DFT results

| compound | space group | case | method | remark | result | observed |
|---|---|---|---|---|---|---|
| trigonal CuAl2 | P-3m1, #164 | Sn_{Al}, in-plane biaxial strain of +2%, (0001) orientation (pseudocubic {111}), 1-in-18 substitution | DFT-PBE | doubtful: it includes the strain energy of another functional's geometry | substitution energy 0.84 eV | - |
| rhombohedral Ga2TeSe | R3m, #160 | ultrathin sheet, N = 3 layers | PBE0@PBE | - | calculated VBM–CBM gap 1.72 eV | GaTe0.5Se0.5 (alloy, monoclinic, C2/m): band gap 1.8 eV (nanostructure, photoluminescence) |